triclinic Mg2Zn3CdS2Se4 (#1), under biaxial strain of -4.5% in the (100) plane by HSE -> cell parameter a 6.888 Å, b 6.726 Å, unit-cell edge length c 6.745 Å, ρ 4.519 g/cm^3, average distance from each atom to its closest neighbor 2.379 Å, minimum first-shell coordination distance d_min of Mg 2.387 Å
monoclinic HfNb2C2 (#12) by r²SCAN -> cell parameter a 5.426 Å, b 9.872 Å, unit-cell edge length c 3.222 Å, ρ 9.286 g/cm^3, average distance from each atom to its closest neighbor 2.207 Å, Nb–neighbour distance averaged over the 4 closest atoms 2.188 Å
KCuCl2 (I-42d) by r²SCAN -> cell parameter a 7.116 Å, unit-cell edge length c 7.574 Å, ρ 3.006 g/cm^3, average distance from each atom to its closest neighbor 2.529 Å, minimum first-shell coordination distance d_min of Cl 2.331 Å, longest Cl bond length in the first coordination shell 2.331 Å
TaGe2 (P6222) by r²SCAN -> cell parameter a 4.967 Å, unit-cell edge length c 6.751 Å, ρ 11.27 g/cm^3, average distance from each atom to its closest neighbor 2.662 Å, minimum first-shell coordination distance d_min of Ge 2.655 Å, longest Ge bond length in the first coordination shell 2.893 Å; vs experiment: a = 4.948 Å (CrSi2 type), density = 11.392 g/cm³ (CrSi2 type, X-ray density)
tetragonal PtPdNi2Si2 (#99), uniaxial [001] strain of -0.8% by r²SCAN -> cell parameter a 3.553 Å, unit-cell edge length c 5.972 Å, ρ 10.46 g/cm^3, average distance from each atom to its closest neighbor 2.312 Å, minimum first-shell coordination distance d_min of Pt 2.361 Å, longest Pt bond length in the first coordination shell 2.996 Å
monoclinic CaThBr6 (#12) by r²SCAN+D3(BJ) -> cell parameter a 7.110 Å, b 11.81 Å, unit-cell edge length c 7.099 Å, ρ 4.376 g/cm^3, average distance from each atom to its closest neighbor 2.846 Å, β (conventional cell) 107.0 °
monoclinic In2SnBi2 (#12), under biaxial strain of +1% in the (100) plane by r²SCAN -> cell parameter a 9.073 Å, b 5.995 Å, unit-cell edge length c 11.67 Å, ρ 8.504 g/cm^3, average distance from each atom to its closest neighbor 3.188 Å, minimum first-shell coordination distance d_min of Sn 3.112 Å
monoclinic Sr2SiF8 (#12) by HSE -> cell parameter a 9.712 Å, b 7.406 Å, unit-cell edge length c 4.659 Å, ρ 3.737 g/cm^3, average distance from each atom to its closest neighbor 1.942 Å, β (conventional cell) 109.6 °
tetragonal YFe2Al2C (#123) by GGA-PBEsol -> cell parameter a 3.816 Å, unit-cell edge length c 5.503 Å, ρ 5.523 g/cm^3, average distance from each atom to its closest neighbor 2.213 Å, Fe–neighbour distance averaged over the 2 closest atoms 1.908 Å
triclinic ZnAlGaSe3Te (#1) by r²SCAN -> cell parameter a 5.686 Å, b 5.711 Å, unit-cell edge length c 6.802 Å, ρ 4.818 g/cm^3, average distance from each atom to its closest neighbor 2.450 Å
AgHS (Aem2) by HSE06+D3 -> cell parameter a 4.711 Å, b 7.570 Å, unit-cell edge length c 6.420 Å, ρ 4.089 g/cm^3, average distance from each atom to its closest neighbor 1.689 Å, minimum first-shell coordination distance d_min of Ag 2.369 Å
tetragonal CaTaNO2 (#140) by r²SCAN -> cell parameter a 5.458 Å, unit-cell edge length c 8.150 Å, ρ 7.304 g/cm^3, average distance from each atom to its closest neighbor 2.104 Å, Ca–neighbour distance averaged over the 8 closest atoms 2.592 Å
tetragonal CaRhNiSi2 (#119), uniaxial [110] strain of -1.2% by r²SCAN -> cell parameter a 3.967 Å, unit-cell edge length c 10.02 Å, ρ 5.433 g/cm^3, average distance from each atom to its closest neighbor 2.487 Å, minimum first-shell coordination distance d_min of Ni 2.345 Å, longest Ni bond length in the first coordination shell 2.345 Å
Sn2Ge2Se3Te (Pm), +4.5% uniaxial strain along [010] by r²SCAN+rVV10 -> cell parameter a 4.541 Å, b 4.207 Å, unit-cell edge length c 11.39 Å, ρ 5.704 g/cm^3, average distance from each atom to its closest neighbor 2.657 Å, minimum first-shell coordination distance d_min of Ge 2.538 Å
orthorhombic CuGeO3 (#51), uniaxial [010] strain of -1.5% by r²SCAN+D3(BJ) (remark: not the ground state) -> cell parameter a 8.297 Å, b 2.893 Å, unit-cell edge length c 4.866 Å, ρ 5.237 g/cm^3, average distance from each atom to its closest neighbor 1.784 Å, minimum first-shell coordination distance d_min of O 1.743 Å; vs experiment: CuGeO3 (orthorhombic uniform (undistorted) phase, Pmma): a = 4.81, b = 8.47, c = 2.941 Å (300 K, Pbmm setting, diffraction, on the paper's own axes); unstrained CuGeO3 (Pmma): density = 5.11 g/cm³
tetragonal Rb2Ca2AsSb (#99) by HSE -> cell parameter a 5.269 Å, unit-cell edge length c 8.283 Å, ρ 3.233 g/cm^3, average distance from each atom to its closest neighbor 3.240 Å